With HSE06@PBE, we obtain for a 2D form of ordered W0.5Mo0.5O3 a calculated band gap of 3.07 eV. With DFT-PBE, we obtain for L12 Pd3Au (Pm-3m) (+2% biaxial strain in (110), no Poisson relaxation) a density of states within about 0.2 eV of the Fermi level of 1.355 states/eV per atom, an energy relative to the unstrained cell of 13.40 meV/atom and a mean in-plane stress, positive in tension of 6.324 GPa. With DFT-PBEsol, we obtain for ScNbS4 (I-4m2) (at a pressure of 3 GPa) (remark: doubtful) a density of states within about 0.2 eV of the Fermi level of 0.183 states/eV per atom. Calculations on Bi2FeAlO6 (R3) (shear strain of +2.25% between the [0001] and [11-20] directions) with PET-OMat-S (machine-learned potential) yield an energy relative to the unstrained cell of 0.957 meV/atom and a shear stress of 1.112 GPa. In the lab, BaCl2 (Fm-3m) shows a volume of 32.95 Å³/atom (diffraction). Calculations on BaCl2 (P-3m1) with PBE+D3(BJ) yield a volume of 35.1 Å³/atom. In the lab, ZrN (Fm-3m) shows a bulk modulus of 248 GPa. Calculations on rock salt ZrN (Fm-3m) with RPBE+SOC yield a bulk modulus of 238 GPa. Measurements on CdSe (P63mc) find a band gap of 1.74 eV (300 K). Calculations on wurtzite CdSe (P63mc) with DFT-r2SCAN yield a calculated band gap of 1.09 eV. Calculations on Cu2InAlO4 (P-3m1) (in the Cu2InGaO4 lattice) with DFT-PBE yield a shear modulus (Hill average) of 42.88 GPa, a Young's modulus (Hill average) of 114.2 GPa, an elastic constant C11 of 149.4 GPa, an elastic constant C12 of 68.54 GPa and an elastic constant C13 of 76.77 GPa. Calculations on MgSnSeTe (P4/mmm) (ε_[110] = -1.5%, uniaxial) with DFT (LDA) yield a volume of 25.6 Å³/atom. Calculations on YAl4BN6 (P3m1) (at a pressure of 3 GPa) with DFT (LDA) yield a mean electron effective mass of 1.67 m_e. With DFT-r2SCAN, we obtain for Al4P2AsSb (Pmm2) a lowest optical phonon at the zone centre (negative if imaginary) of 76.55 cm⁻¹. With rev-vdW-DF2, we obtain for Mn2SeTe (P-6m2) (+0.8% biaxial strain in the (0001) plane) a largest spin moment on one atom of 3.956 μB. With PET-OMat-S (machine-learned potential), we obtain for In3Ga2N3As2 (Imm2) a formation energy of 0.00 eV/atom. Calculations on Cd3SeTe2 (C2) (+3% biaxial strain in the (001) plane, other dimensions held) with bond-order (force field) (remark: doubtful: it relaxed to a cell whose proportions differ from the given one's by over 8%) yield an energy relative to the unstrained cell of 11.03 meV/atom and a mean in-plane stress, positive in tension of 1.959 GPa. Experimentally, unstrained GaP (zincblende, F-43m) has an electron mass of 0.35 m_e (X minimum). Calculations on zinc-blende GaP (F-43m) (-1.2% biaxial strain in the (001) plane) with RPBE+D3 (remark: doubtful) yield a mean electron effective mass of 0.31 m_e. With DFT-r2SCAN, we obtain for NaMnBi (P4/nmm) a volume of 26.2 Å³/atom. With DFT-r2SCAN, we obtain for Au2GeS3 (Imm2) (remark: doubtful: it relaxed to a cell whose proportions differ from the given one's by over 8%) a density of states within about 0.2 eV of the Fermi level of 0.158 states/eV per atom. Calculations on a 2D form of MoTe2 with DFT-PBE yield a lattice constant a of 3.566 Å, a mean distance to the nearest neighbour of 2.743 Å, a height between the outermost atoms of 3.624 Å, a shortest distance from Mo to its first shell of neighbours of 2.743 Å and a longest distance from Mo to its first shell of neighbours of 2.743 Å. Experiment gives TiNi3 (P63/mmc) a volume of 11.67 Å³/atom (diffraction). Calculations on L12 TiNi3 (Pm-3m) with DFT-PBEsol yield a volume of 11.2 Å³/atom. Calculations on ordered LiCl0.5Br0.5 (P3m1) (biaxially strained by +1% in the (0001) plane) with revPBE+D3(BJ) yield a static dielectric constant of 4.6. Calculations on Co2Pd (Immm) (+3% biaxial strain in (001), no Poisson relaxation) with DFT-PBEsol (remark: doubtful) yield an energy relative to the unstrained cell of 31.10 meV/atom. Calculations on Pb4C3Ge (P-4m2) (biaxially strained by +3% in the (001) plane) with PET-OMAD-S (machine-learned potential) yield an energy relative to the unstrained cell of 10.58 meV/atom and a mean in-plane stress, positive in tension of 2.547 GPa. With DFT-PBEsol, we obtain for Zr6NbN7 (R-3m) (biaxially strained by -1% in the (0001) plane) a strain normal to the (0001) plane of 0.914 %. Calculations on Zn5S2SeTe2 (C222) with MACE-MPA-0 (machine-learned potential) yield a formation energy of -0.62 eV/atom.